Simulation summary

compound, symmetry, case, method, remark, calculated smallest direct gap [eV], lab value
ZnCl2, I-42d, "(110) surface, t_film = 10.3 Å", HSE06@PBE, -, 5.106, -
ZnInAlS4, R3m, "(11-20) surface, t_film = 5.9 Å", HSE06 hybrid DFT, "doubtful: the cells may differ in a second way, such as a distortion that only some of them made, so their differences needn't come from the stated change", 2.423, -
BaZn2As2, -, "film, in (101) orientation,, ~12 Å thick, indexed on the ordered crystal's axes", r2SCAN meta-GGA, -, 0.785, -
rock-salt SnSe, Fm-3m, "(001) surface, t_film = 6.0 Å", GGA-PBEsol, -, 0.682, "bulk SnSe (orthorhombic, Pnma): smallest direct gap = 1.2 eV (300 K)"
SiO2, -, "film, in (100) orientation,, t ≈ 8 Å, outermost O atoms replaced with S", HSE06 hybrid DFT, -, 5.998, -
Janus SnSSe, P3m1, "sheet, 3 layers", PBE+D3(BJ), -, 1.020, -
ordered Mg0.5Zn0.5Te, P3m1, "(11-20) surface, t_film = 8.8 Å", WC, -, 2.280, -
ZrO2, -, "film, in (001) orientation,, roughly 8 angstroms thick", SCAN, -, 4.382, -
KSbS2, C2/c, "(001) surface, 11.7 Å film", PBE0@PBE, -, 2.826, "bulk KSbS2 (C2/c): band gap = 1.67 eV (polycrystal, 300 K, database entry flagged as not calculated)"
MgCdSSe, P3m1, "(11-20) surface, 16.7 Å film", HSE06@PBE, -, 2.968, -
ZnWO4, C2/c, "atomically thin sheet, 2L", optB86b-vdW, -, 3.627, -
InSe, R3m, "atomically thin sheet, 3L", HSE06 hybrid DFT, -, 1.576, "bulk InSe (rhombohedral, R3m): smallest direct gap = 1.35 eV"
GaBNP, R3m, "(11-20) surface, t_film = 8.0 Å", HSE06@PBE, -, 1.698, -
cooperite (PtS), -, "(101) surface, t_film = 9.0 Å", HSE06 hybrid DFT, -, 1.409, bulk PtS (P42/mmc): optical gap = 0.8 eV (298 K)
MgC2, I4/mmm, "(001) surface, t_film = 11.2 Å", HSE06@PBE, -, 3.849, -
Cs3HF2, Immm, "(001) surface, 6.4 Å film", GGA-PBEsol, -, 3.084, -
GeSi5, Imm2, "(100) surface, H-capped slab of thickness 7.8 Å", DFT-LDA, -, 1.103, -
Bi2Te2Se, R-3m, "atomically thin sheet, 1L nanosheet", PBE0@PBE, -, 2.283, bulk Bi2Te2Se (R-3m): band gap = 0.3 eV
AlSb, F-43m, "(110) surface, 8.7 Å film", HSE06@PBE, -, 1.897, bulk AlSb (F-43m): smallest direct gap = 2.21 eV (298 K)
Ga3PAs2, Imm2, "(010) surface, t_film = 6.0 Å", HSE06@PBE, -, 1.544, -
ZrSiC2, R3m, "(11-20) surface, t_film = 6.6 Å", GGA-PBEsol, -, 0.879, -
InN, -, "film, in (110) orientation,, t ≈ 11 Å, outermost In atoms replaced with Al", GGA-PBE, -, 0.514, -
MoCrO5S, Pm, "atomically thin sheet, 1L nanosheet", HSEsol, doubtful, 2.400, -
B2PSb, P3m1, "(11-20) surface, t_film = 3.5 Å", HSE03, -, 1.371, -
Na2PdC2, P-3m1, "(11-20) surface, t_film = 6.7 Å", HSE06@PBE, -, 1.583, "bulk Na2PdC2 (P-3m1): smallest direct gap = 2.09 eV (powder, diffuse reflectance)"
ordered In0.5Ga0.5P, Pmn21, "(100) surface, t_film = 6.0 Å", GGA-PBEsol, -, 1.459, "bulk In0.5Ga0.5P (alloy, F-43m): band gap = 1.9 eV (295 K)"
MgO, -, -, PBE0@PBE, -, 6.915, band gap = 7.8 eV (magnesia)
ordered MoSe1.25S0.75, Cm, -, r2SCAN+rVV10, -, 1.560, -
ordered AlP0.2As0.6Sb0.2, Imm2, "(010) surface, t_film = 4.1 Å", GGA-PBEsol, -, 1.355, -
ordered Hf0.5Zr0.5S2, C2/m, "atomically thin sheet, 2L", DFT-LDA, -, 0.828, -
B2NP, R3m, "(11-20) surface, t_film = 8.7 Å", HSE03, -, 1.624, -
ZnO, -, "film, in (110) orientation,, t ≈ 10 Å, outermost Zn atoms replaced with Cd", GGA-PBE, -, 0.375, -